Calculated properties

ScZnPO in R-3m; DFT-r2SCAN; shear elastic modulus 59 GPa; elastic modulus (E) 150 GPa
orthorhombic GeSeS in #24; r2SCAN+rVV10; shear elastic modulus 16 GPa; elastic modulus (E) 39 GPa
cubic PtZn₃ in #223; DFT-r2SCAN; shear elastic modulus 53 GPa; elastic modulus (E) 142 GPa
monoclinic CaY₂HfTe₆ in #12; r2SCAN+rVV10; shear elastic modulus 14 GPa; elastic modulus (E) 35 GPa
trigonal Zr₂PO₂ in #164; DFT-r2SCAN; shear elastic modulus 87 GPa; elastic modulus (E) 224 GPa
triclinic CsBaSr₂Mg₇Al₉N₁₆ in #1; DFT-r2SCAN; shear elastic modulus 93 GPa; elastic modulus (E) 229 GPa
CaNdAlO4 in I4mm; DFT-r2SCAN; shear elastic modulus 103 GPa; elastic modulus (E) 258 GPa
orthorhombic Er₃Ru₂GaGe₂ in #36; DFT-r2SCAN; shear elastic modulus 54 GPa; elastic modulus (E) 140 GPa
rhombohedral NaNb₄C₂N₃ in #166; DFT-r2SCAN; shear elastic modulus 134 GPa; elastic modulus (E) 331 GPa
NiRhBi4 in P21/c; r2SCAN+rVV10; shear elastic modulus 20 GPa; elastic modulus (E) 57 GPa
tetragonal Fe₅GeB₂ in #140; DFT-r2SCAN; shear elastic modulus 114 GPa; elastic modulus (E) 287 GPa
FeCoSi2 in Fm-3m; DFT-r2SCAN; shear elastic modulus 89 GPa; elastic modulus (E) 237 GPa
rhombohedral Na₃Mo₄O₁₂ in #148; r2SCAN+U; shear elastic modulus 20 GPa; elastic modulus (E) 51 GPa
Pd2TlPb3 in Fmm2; DFT-r2SCAN; shear elastic modulus 21 GPa; elastic modulus (E) 57 GPa
orthorhombic MgRhIr₂O₈ in #71; DFT-r2SCAN; shear elastic modulus 98 GPa; elastic modulus (E) 256 GPa
Hf2Si3Se in Cmcm; r2SCAN+rVV10; shear elastic modulus 93 GPa; elastic modulus (E) 226 GPa
tetragonal scandium pyrogermanate in #92; DFT-r2SCAN; shear elastic modulus 74 GPa; elastic modulus (E) 193 GPa
2H-MoTe2 in P63/mmc; r2SCAN+rVV10; shear elastic modulus 30 GPa; elastic modulus (E) 71 GPa
orthorhombic Cs₂K₂MgIn₂As₄ in #49; r2SCAN+rVV10; shear elastic modulus 10 GPa; elastic modulus (E) 26 GPa
orthorhombic K₂Co₃Ga₁₃ in #51; r2SCAN+rVV10; shear elastic modulus 39 GPa; elastic modulus (E) 95 GPa
orthorhombic Ni₈PdPt₃Ir₄O₃₂ in #47; DFT-r2SCAN; shear elastic modulus 79 GPa; elastic modulus (E) 207 GPa
CsPd2S3 in R-3m; r2SCAN+rVV10; shear elastic modulus 16 GPa; elastic modulus (E) 42 GPa
La7BiO12 in R-3; r2SCAN+rVV10; shear elastic modulus 40 GPa; elastic modulus (E) 109 GPa
Hf2TiO6 in P21/c; r2SCAN+U; shear elastic modulus 74 GPa; elastic modulus (E) 194 GPa
orthorhombic Pt₂AgAu₃ in #63; r2SCAN+rVV10; shear elastic modulus 41 GPa; elastic modulus (E) 114 GPa
ScCr5Te9 in P-3; r2SCAN+rVV10; shear elastic modulus 30 GPa; elastic modulus (E) 75 GPa
Th2O2Se in P-3m1; DFT-r2SCAN; shear elastic modulus 65 GPa; elastic modulus (E) 167 GPa
Ti7Ta5Pd16 in Pmmm; DFT-r2SCAN; shear elastic modulus 41 GPa; elastic modulus (E) 115 GPa
orthorhombic aluminum oxyhydroxide in #36; DFT-r2SCAN; shear elastic modulus 76 GPa; elastic modulus (E) 185 GPa [lab value: AlO(OH) (Pmn21): shear modulus 145.2 GPa (single crystal, Brillouin scattering)]
tetragonal Pt₃Ga₂Si₄ in #139; DFT-r2SCAN; shear elastic modulus 33 GPa; elastic modulus (E) 92 GPa
tetragonal (CH₄)(S₈) in #85; r2SCAN+D4; shear elastic modulus 5 GPa; elastic modulus (E) 13 GPa
monoclinic Al₂Si₂Te₇ in #5; DFT-r2SCAN; shear elastic modulus 12 GPa; elastic modulus (E) 31 GPa